Simulation summary

With MS1, we obtain for CeNiO3 [#167] (remark: not the ground state; doubtful: it includes the strain energy of another functional's geometry) a ΔE_f of -2.31 eV/atom.
Calculations on VPt2 [#63] with DFT (PBEsol) yield a ΔE_f of -0.53 eV/atom. As measured, VPt2 (Immm) has a formation enthalpy of -111.6 kJ/mol, or -0.3856 eV/atom (direct synthesis calorimetry at 1473 K).
Calculations on Hf3PdAg2 [P4/mmm] with TM yield a ΔE_f of -0.11 eV/atom.
Calculations on Ca2Zn2GeSn [P-6m2] with AM05+SOC (remark: doubtful: it includes the strain energy of another functional's geometry) yield a ΔE_f of -0.48 eV/atom.